Calculated properties

When anticotunnite Li$_2$O (+3% biaxial strain parallel to (100)) is calculated with r²SCAN, the volume is 7.9 Å³ per atom. When unstrained Li2O (Fm-3m) is measured, the volume is 8.23 Å³/atom (diffraction).
When Mn2Ge4SeTe5 [C2/m] is calculated with SevenNet-0 (machine-learned potential) (remark: not the ground state), the volume is 25.8 Å³ per atom.
When Sr$_8$SnPbO$_{12}$ [R$\bar{3}$, rhombohedral] (+2% strain applied along the [11$\bar{2}$0] axis) is calculated with r²SCAN, the volume is 16.0 Å³ per atom.
We ran HSE06 on ordered Mg$_{0.5}$Cd$_{0.5}$Y$_3$Sn$_2$ [P4/mmm, tetragonal] and found that its volume is 26.8 Å³ per atom.
When MgPb$_2$SnTe$_3$S [Pm, monoclinic] is calculated with GGA-PBEsol, the volume is 29.3 Å³ per atom.
We ran GGA-PBEsol on ordered BaAl$_{0.5}$Ga$_{0.5}$SnH [P3m1, trigonal] (+1.5% strain applied along the [0001] axis) and found that its volume is 23.6 Å³ per atom.
We ran r²SCAN+D3(BJ) on C6H14Cl2N2O2Zn [P-1] (at 6 GPa) and found that its volume is 8.2 Å³ per atom. Measurements on C6H14Cl2N2O2Zn (P-1) at ambient pressure find a volume of 11.14 Å³/atom (150 K, diffraction).
When Ti$_2$Ru$_2$CoCuAl$_2$ [I$\bar{4}$, tetragonal] is calculated with MACE-MPA-0 (machine-learned potential), the volume is 13.6 Å³ per atom.
We ran GGA-PBEsol on TiCo$_8$ [I4/mmm, tetragonal] (-0.8% strain applied along the [001] axis) and found that its volume is 10.7 Å³ per atom.
When Mn$_2$Co$_3$Zn [P$\bar{3}$m1, trigonal] is calculated with BEEF-vdW, the volume is 11.7 Å³ per atom.
We ran HSE06+D3 on CO2 [Pbcn] and found that its volume is 15.5 Å³ per atom. When CO2 (Pa-3) is measured, the volume is 14.82 Å³/atom (150 K, diffraction).
When Pt$_3$CuNiAl$_3$ [I4mm, tetragonal] (+2% biaxial strain parallel to (100)) is calculated with r²SCAN, the volume is 14.3 Å³ per atom.
We ran GGA-PBEsol on MnFe$_3$Pd$_3$Ni [Pmm2, orthorhombic] (at 2 gigapascals) and found that its volume is 12.7 Å³ per atom.
We ran r²SCAN+SOC on Ti4InSiC2 [P-6m2] and found that its volume is 13.9 Å³ per atom.
We ran GGA-PBEsol on RhNi6Cu [P4/mmm] and found that its volume is 10.9 Å³ per atom.
We ran GGA-PBEsol on NiCO3 [R-3c] (+2% uniaxial strain along [1-100]) (remark: not the ground state) and found that its volume is 8.8 Å³ per atom. Experiment gives unstrained NiCO3 (R-3c) a volume of 8.98 Å³/atom (diffraction).
When ZnPb$_4$SeTe$_4$ [Imm2, orthorhombic] is calculated with GGA-PBEsol, the volume is 40.3 Å³ per atom.
We ran r²SCAN+SOC on Hf$_3$Nb$_3$Pt$_2$ [Pmm2, orthorhombic] (-4.5% strain applied along the [010] axis) and found that its volume is 17.8 Å³ per atom.
We ran SCC-DFTB (tight binding) on Si [P4$_2$/mnm, tetragonal] and found that its volume is 23.2 Å³ per atom. In experiments on Si (Fd-3m), the volume is 20.02 Å³/atom (298 K, diffraction).
When Ta$_5$C$_3$P$_2$ [R$\bar{3}$m, rhombohedral] is calculated with r²SCAN, the volume is 12.9 Å³ per atom.
We ran PBEsol+SOC on ThSi2-type BaGe$_2$ and found that its volume is 27.3 Å³ per atom. Measurements on it find a volume of 27.76 Å³/atom (diffraction).
We ran GGA-PBEsol on TaCo6Si5 [Cmmm] (at 6 GPa) and found that its volume is 10.8 Å³ per atom.
We ran MACE-MPA-0 (machine-learned potential) on MnFe$_2$Co$_3$ [C2/m, monoclinic] and found that its volume is 11.5 Å³ per atom.
We ran r²SCAN on SrPbHf$_2$O$_6$ [P4/mmm, tetragonal] and found that its volume is 13.9 Å³ per atom.